First-principles data

When beta-Si3N4 is calculated with DFT-PBE, the ΔHf is -1.09 eV atom⁻¹. When Si3N4 (P63/m) is measured, the formation enthalpy is -828 kJ/mol (powder, 298.15 K, fluorine combustion calorimetry).
When a C_i^{0} center in MoSi3C4 (P3m1) (cell size N_atoms = 32) is calculated with DFT (LDA), the N(E) within ~0.4 eV of EF is 0.243 states/eV per atom.
We ran AM05 on the (11-20) surface of AlB2-type ScB2 (P6/mmm) (6.3 Å film) (remark: doubtful: it includes the strain energy of another functional's geometry) and found that its E_surf is 3.47 J m⁻².
We ran PBE+D3(BJ) on WMoSe3Te (Pmn21) and found that its volume is 20.8 Å³/atom.
We ran WC on LaYTa2O8 (P2) (remark: doubtful: it includes the strain energy of another functional's geometry) and found that its ΔHf is -3.29 eV atom⁻¹.
When Ge2BiSbTe5 (Cm) is calculated with DFT (r2SCAN) (remark: doubtful: it includes the strain energy of another functional's geometry), the excess enthalpy over a mechanical mixture of Cm Ge2Sb2Te5 and Cm Ge2Bi2Te5 is 0.864 meV per atom.
When the (11-20) HfTiSi2C4 surface (P3m1) (8.1 Å thick film) is calculated with DFT-PBE, the calculated Eg^dir is 1.012 eV.
When Al4C2SO (Pm) is calculated with DFT-PBEsol, the excess enthalpy over a mechanical mixture of R3m Al2CO and R3m Al2CS is 22.83 meV per atom.
When NbTi (Cmmm) is calculated with PET-OMat-S (machine-learned potential), the volume is 17.7 Å³/atom.
When the (11-20) MnSiSb2 surface (P3m1) (4.0 Å thick film) is calculated with DFT (LDA), the mean distance to the closest neighbouring atom is 2.634 Å, the height difference between the highest and lowest nuclei in the film is 1.594 Å and the minimum atomic pair distance r_min is 2.609 Å.
We ran PET-OMat-S (machine-learned potential) on ScIn2Al3N6 (P31m) and found that its ΔHf is -0.89 eV atom⁻¹.
When an O_N center (next to 6 Y) in Y2Sc2AlN5 (R3m) (substitution level 1/15) is calculated with RPBE, the calculated maximum bandgap in the neighbourhood of the Fermi energy is 0.229 eV and the calculated energy gap between occupied and unoccupied states is 0.000 eV.
We ran DFT (r2SCAN) on the (11-20) surface of Hf4CN3 (R-3m) (6.4 Å film) (remark: doubtful: it includes the strain energy of another functional's geometry) and found that its E_surf is 3.25 J m⁻².
When InGaSeTe (P3m1) is calculated with HSE06@PBE, the calculated Eg^dir is 0.915 eV.
When the (001) surface of Cd (I4/mmm) (4.3 Å film) is calculated with DFT (r2SCAN), the mean distance to the closest neighbouring atom is 3.059 Å, the height difference between the highest and lowest nuclei in the film is 3.015 Å and the minimum atomic pair distance r_min is 3.015 Å.
When a sheet of WMoS2Se2 (Pm) (3 layers) is calculated with optB88-vdW, the calculated Eg^dir is 1.407 eV. As measured, WMoS2Se2 (alloy, P63/mmc) has an optical gap of 1.74 eV (nanostructure, UV-Vis absorbance).
When a Zn_Sc center in face-centered cubic Sc (substitution level 1/27) is calculated with DFT-PBEsol (remark: doubtful: the k-mesh, or the interpolation on it, may be too coarse), the N(E) within ~0.4 eV of EF is 1.754 states/eV per atom.
When C substituting for N (site 4 of 4) in HfTi2N3 (P2/m) (1 in 12) is calculated with DFT-PBE, the substitution energy is 1.33 eV.
When the (100) CoNiSi4 surface (P4/nmm) (3.8 Å thick film) is calculated with DFT (LDA) (remark: doubtful: it includes the strain energy of another functional's geometry), the E_surf is 1.86 J m⁻².
We ran PET-OMAD-S (machine-learned potential) on a Hg_Ga center (next to 4 Ga and 8 Ta) in Ta2Ga3 (P4/m) (substitution level 1/18) and found that its substitution energy is 0.77 eV.
When Al6As5P (Cm) is calculated with DFT-PBE, the ΔHf is -0.51 eV atom⁻¹.
When a free-standing 2D crystal of 1T-SnSe2 (P-3m1) (1-layer-thick film) is calculated with PET-MAD-S 1.6+D3(BJ) (machine-learned potential), the energy of cleavage is 0.30 J m⁻².
When a P_Ge center in Ge (substitution level 1/32) is calculated with MACE-MPA-0 (machine-learned potential), the substitution energy is 0.06 eV.
We ran DFT-PBEsol on Na2LiRh3O6 (C2/m) and found that its calculated band gap is 1.22 eV.
We ran DFT-PBE on the (001) ordered Hf0.5Ti0.5O2 surface (P21) (10.1 Å thick film) (remark: doubtful: it includes the strain energy of another functional's geometry) and found that its E_surf is 2.50 J m⁻².
We ran r2SCAN+D3(BJ) on a Si_Ge^{0} center (site 2 of 2) in Ge2SiN4 (Cc) (28-atom supercell, referenced to the pure elements) (remark: doubtful: it includes the strain energy of another functional's geometry) and found that its E_f is -2.58 eV.
We ran DFT-PBEsol on the (010) orthorhombic ZnGeN2 surface (Pna21) (12.8 Å thick film) and found that its ionisation energy is 6.04 eV.
We ran DFT (r2SCAN) on the (0001) α-quartz BeF2 surface (P3121) (8.7 Å thick film) and found that its mean distance to the closest neighbouring atom is 1.499 Å, its height difference between the highest and lowest nuclei in the film is 7.780 Å and its minimum atomic pair distance r_min is 1.401 Å.
When Mg3Cd3SeS5 (P31m) is calculated with DFT-PBE, the crystal density is 3.576 g/cm^3, the mean distance to the closest neighbouring atom is 2.509 Å, the lattice parameter a is 7.191 Å, the c is 6.734 Å, the mean S–neighbor distance (4 nearest neighbors) is 2.520 Å and the mean Se–neighbor distance (4 nearest neighbors) is 2.636 Å.
When a free-standing 2D crystal of 3R-NbSe2 (R3m) (1-layer-thick film) is calculated with PBE+D3(BJ), the energy of cleavage is 0.60 J m⁻².
When the (11-20) ordered GaAs0.5Sb0.5 surface (P3m1) (4.2 Å thick film) is calculated with DFT-PBE, the mean distance to the closest neighbouring atom is 2.493 Å, the height difference between the highest and lowest nuclei in the film is 2.902 Å and the minimum atomic pair distance r_min is 2.444 Å.
When orthorhombic PdSe2 (Pbca) is calculated with PET-MAD-S 1.6 (machine-learned potential), the volume is 20.5 Å³/atom. In experiments on it, the volume is 21.20 Å³/atom (diffraction).